We ran r²SCAN on Ni₂ZnNb₂O₈ (#15) and found that its largest spin moment on one atom is 1.650 μB.
When ScBiMn₂O₆ (#146) is calculated with PBE+U, the largest spin moment on one atom is 4.470 μB.
We ran r²SCAN on SrPb₂Cr₃O₉ (#42) and found that its largest spin moment on one atom is 2.700 μB.
We ran GGA-PBEsol on MnAl2Te4 (Fmm2) and found that its largest spin moment on one atom is 3.991 μB.
When Sr₂TiMnO₆ (#123) (+4.5% shear strain between [110] and [001]) is calculated with GGA-PBE (remark: not the ground state), the largest spin moment on one atom is 2.585 μB.
When Li₂V₃TeO₈ (#186) is calculated with r²SCAN, the largest spin moment on one atom is 1.630 μB.
When VSnS4 (P-3m1) is calculated with optB88-vdW, the largest spin moment on one atom is 1.201 μB.
When In₃MnNi₂O₉ (#63) is calculated with PBE+U, the largest spin moment on one atom is 2.600 μB.
We ran r²SCAN on Cs₂Ag₂CrO₄ (#12) and found that its largest spin moment on one atom is 2.960 μB.
We ran GGA-PBEsol on spinel LiCr₂O₄ (on the lattice of LiMo2O4) and found that its largest spin moment on one atom is 2.447 μB.
When K₃VB₂O₆ (#58) is calculated with r²SCAN, the largest spin moment on one atom is 1.860 μB.
When BaMnAsCl (#8) (+2.4% biaxial strain in the (001) plane) is calculated with HSE, the largest spin moment on one atom is 4.440 μB.
We ran GGA-PBE on V₂IrIn₃ (#194) and found that its largest spin moment on one atom is 2.200 μB.
We ran GGA-PBEsol on Cs₄CdNi₃F₁₂ (#166) (+2.4% biaxial strain in the (0001) plane) and found that its largest spin moment on one atom is 1.673 μB, its energy relative to the unstrained cell is 4.033 meV/atom and its mean in-plane stress, positive in tension is 1.911 GPa.
We ran HSE on H₄FeO₂Cl₂ (#12) (+0.5% biaxial strain in the (010) plane) and found that its largest spin moment on one atom is 3.411 μB.
We ran r²SCAN on CsRbMnO₂ (#19) and found that its largest spin moment on one atom is 4.250 μB.
We ran r²SCAN on V₂RhO₅ (#63) and found that its largest spin moment on one atom is 1.590 μB.
We ran GGA-PBEsol on Sr₃NiIrO₆ (#167) and found that its largest spin moment on one atom is 1.276 μB. Measurements on it find an ordered moment of 1.5 μB (rhombohedral chain structure (K4CdCl6-type), for Ni, 2 K, neutron powder diffraction).
We ran r²SCAN on Li₇Fe₄VO₁₂ (#5) and found that its largest spin moment on one atom is 4.060 μB.
When Gadox (gadolinium oxysulfide) is calculated with GGA-PBEsol, the largest spin moment on one atom is 6.777 μB. As measured, it has an ordered moment of 6.78 μB (powder, for Gd, 1.8 K, magnetisation plateau above 12 T).
We ran r²SCAN on NaLiFe₂F₇ (#74) and found that its largest spin moment on one atom is 4.160 μB.
When CsCaMnO3 (Cmce) is calculated with PBE+U, the largest spin moment on one atom is 3.840 μB.
We ran r²SCAN on V2TlO4 (Pnma) and found that its largest spin moment on one atom is 1.870 μB.
We ran r²SCAN on CuMnSb (#119) and found that its largest spin moment on one atom is 4.200 μB. In experiments on CuMnSb (cubic half-Heusler, F-43m), the ordered moment is 3.95 μB (for Mn).